DFT results

With r2SCAN meta-GGA, we obtain for tetragonal CuAgGa2Se4 [I-4] an a-axis length of 5.786 Å and a c lattice constant of 11.15 Å.

With DFT (PBEsol), we obtain for delta-Pd2Al3 [P-3m1] an a-axis length of 4.200 Å and a c lattice constant of 5.165 Å. Experiment gives Pd2Al3 (P-3m1) a = 4.21, c = 5.15 Å.

Calculations on trigonal TiSiC2 [P3m1] with DFT (PBEsol) yield an a-axis length of 3.182 Å and a c lattice constant of 15.85 Å.

With DFT (PBEsol), we obtain for Mg3CdF8 [Pmmm] an a-axis length of 3.150 Å, a lattice parameter b of 6.785 Å and a c lattice constant of 6.810 Å.

With DFT (PBEsol), we obtain for Ag substituting for Au in PdAu [R-3m] (under +0.8% of biaxial strain in the (0001) plane ({111} on the underlying cubic axes), 12.5% Ag) an a-axis length of 2.840 Å, a c lattice constant of 13.60 Å, a mean dopant–neighbour distance over the 12 closest atoms of 2.818 Å and a ΔV/V (per-atom volumes) of -0.112 %.

With DFT (PBEsol), we obtain for orthorhombic Cs2Hg3S4 [Ibam] an a-axis length of 6.296 Å, a lattice parameter b of 11.56 Å and a c lattice constant of 14.19 Å. When it is measured, a = 6.278, b = 11.601, c = 14.431 Å (293 K, diffraction, on the paper's own axes).

Calculations on a Cd-for-Al substitution in rhombohedral ordered Sc0.6Al0.4N [R-3m] (substituted fraction x = 1/8) with DFT (PBE) yield an a-axis length of 3.110 Å, a c lattice constant of 37.89 Å, a mean dopant–neighbour distance over the 6 closest atoms of 2.284 Å and a ΔV/V (per-atom volumes) of 2.597 %.

With DFT (PBEsol), we obtain for tetragonal AlCu [P4/mmm] an a-axis length of 2.792 Å, a c lattice constant of 3.355 Å, a ρ_calc of 5.748 g/cc, an average distance from each atom to its closest neighbor of 2.591 Å and a shortest interatomic distance of 2.591 Å. Experimentally, AlCu (η, C2/m) has a density of 5.31 g/cm³.

With DFT (PBE), we obtain for triclinic ordered Sb2Se0.5Te2.5 [P1] an a-axis length of 4.287 Å, a lattice parameter b of 7.425 Å and a c lattice constant of 10.80 Å.

Calculations on Fe substituting for Al (next to 3 As and 1 P) in Al3As2P [P3m1] (1 in 12) with r2SCAN meta-GGA yield an a-axis length of 3.963 Å, a c lattice constant of 9.707 Å, a mean dopant–neighbour distance over the 4 closest atoms of 2.408 Å and a ΔV/V (per-atom volumes) of -0.177 %.

With DFT (PBE), we obtain for Pt substituting for Fe in Co4Al3Fe [Im-3m] (1 in 4) an a-axis length of 5.726 Å, a mean dopant–neighbour distance over the 8 closest atoms of 2.549 Å and a ΔV/V (per-atom volumes) of 1.461 %.

With DFT-LDA, we obtain for a (111) film of Al3Co (about 11 Å thick) an a-axis length of 5.274 Å, an average distance from each atom to its closest neighbor of 2.533 Å and a thickness t measured between outermost atomic centres of 8.862 Å.

With DFT (PBEsol), we obtain for a Ge-for-Sb substitution (next to 2 Ga and 2 In) in orthorhombic InGaAlSb3 [Imm2] (Ge doping level: 16.7%) an a-axis length of 4.353 Å, a lattice parameter b of 4.325 Å, a c lattice constant of 18.90 Å, a mean dopant–neighbour distance over the 4 closest atoms of 2.551 Å and a ΔV/V (per-atom volumes) of -3.626 %.

With DFT (PBEsol), we obtain for trigonal ordered Ba0.5Sr0.5PtAs [P-3m1] an a-axis length of 4.267 Å and a c lattice constant of 9.253 Å.

Calculations on a Ge-for-Pt substitution in rhombohedral LiPtF6 [R-3] (substituted fraction x = 1/4) with DFT (PBE) yield an a-axis length of 5.147 Å, a c lattice constant of 13.60 Å, a mean dopant–neighbour distance over the 6 closest atoms of 1.839 Å and a ΔV/V (per-atom volumes) of -1.783 %.

Calculations on a substitutional Zn dopant (site 1 of 2) in 4H-Cu (Zn doping level: 25%) with DFT (PBE) yield an a-axis length of 2.616 Å, a c lattice constant of 8.473 Å and a mean dopant–neighbour distance over the 12 closest atoms of 2.627 Å.

With DFT (PBE), we obtain for a N-for-S substitution (site 3 of 7) in rhombohedral CdS [R3m] (N doping level: 14.3%) an a-axis length of 4.118 Å, a c lattice constant of 70.97 Å, a mean dopant–neighbour distance over the 4 closest atoms of 2.374 Å and a ΔV/V (per-atom volumes) of -5.064 %.

Calculations on a sheet of ordered In0.75Ga0.25Se with DFT (PBEsol) yield an a-axis length of 3.921 Å, a lattice parameter b of 6.803 Å and a thickness t measured between outermost atomic centres of 5.329 Å.

Calculations on a Fe-for-Co substitution in stannite Cu2CoSnS4 (substituted fraction x = 1/4) with r2SCAN meta-GGA yield an a-axis length of 5.392 Å, a c lattice constant of 10.70 Å, a mean dopant–neighbour distance over the 4 closest atoms of 2.303 Å and a ΔV/V (per-atom volumes) of 0.407 %.

Calculations on a Ge-for-Ga substitution (site 4 of 4) in rhombohedral ordered GaP0.25As0.75 [R3m] (biaxially strained by -0.5% in the (0001) plane ({111} in cubic notation), substituted fraction 1/16) with DFT (PBE) yield an a-axis length of 4.001 Å, a c lattice constant of 39.67 Å, a mean dopant–neighbour distance over the 4 closest atoms of 2.474 Å and a ΔV/V (per-atom volumes) of 0.590 %.

With DFT (PBE), we obtain for monoclinic Zn6S5Se [Cm] an a-axis length of 20.18 Å, a lattice parameter b of 3.885 Å and a c lattice constant of 6.722 Å.

Calculations on monoclinic ScAgBr4 [P2/m] with PBE+D3(BJ) yield an a-axis length of 6.203 Å, a lattice parameter b of 3.893 Å, a c lattice constant of 7.006 Å, a ρ_calc of 4.638 g/cc, an average distance from each atom to its closest neighbor of 2.681 Å and a cell angle beta (conventional cell) of 91.20 deg.

Calculations on orthorhombic Ba2AgSi3 [Fddd] with DFT (PBE) yield an a-axis length of 8.644 Å, a lattice parameter b of 14.98 Å and a c lattice constant of 19.84 Å. Experiment gives it a = 8.613, b = 14.927, c = 19.639 Å (on the paper's own axes).

With DFT (PBE), we obtain for trigonal ordered In0.25Ga0.75N [P3m1] an a-axis length of 3.305 Å and a c lattice constant of 10.83 Å.